crystal & symmetry & system & theory & remark & result & expt. \\
\hline
CdF$_{2}$ & P4$_{2}$/mnm & - & PW91 & - & computed lowest direct band-gap energy E$_{dir}$ 2.915 eV & CdF2 (Fm-3m): smallest direct gap = 8.7 eV \\
Janus SnSSe & P3m1 & - & PBE+D3(BJ) & without LO-TO splitting & highest Γ-point phonon frequency 307 cm-1 & - \\
ScAgO$_{2}$ & R3m & - & DFT (LDA) & doubtful: it includes the strain energy of another functional's geometry & enthalpy of formation -2.46 eV/atom & - \\
La2CoNi7Zn2 & P-6m2 & +3% biaxial strain in the (0001) plane & DFT-PBEsol & - & magnetic moment per atom 0.16 Bohr magnetons per atom & - \\